crystal	space group	system	functional	remark	V/N [Å^3/atom]	experimental value
Au2Ge2BiSb	Pm	+1% uniaxial strain along [001]	r2SCAN	-	22.8	-
Mg3ZnO4	P3m1	+1% uniaxial strain along [0001]	PET-MAD-S 1.6 (machine-learned potential)	-	11.9	-
2H-barium nickel trioxide	P6_3/mmc	-1.5% biaxial strain in the (10-10) plane	optB86b-vdW	-	12.8	unstrained BaNiO3 (P63/mmc): volume = 13.20 Å³/atom (diffraction)
Li2Al2SSe3	C2	-	PBEsol	-	22.0	-
Mg2HgZn5Se8	P3m1	+3% uniaxial strain along [11-20]	PBEsol	-	24.3	-
Ti4AuAg	P4/mmm	-	EAM (force field)	doubtful: it relaxed to a cell whose proportions differ from the given one's by over 8%	18.0	-
SnGe	P-6m2	-0.75% uniaxial strain along [0001]	LDA	-	27.1	-
Ga3AlNP3	Pmm2	-	r2SCAN	-	17.8	-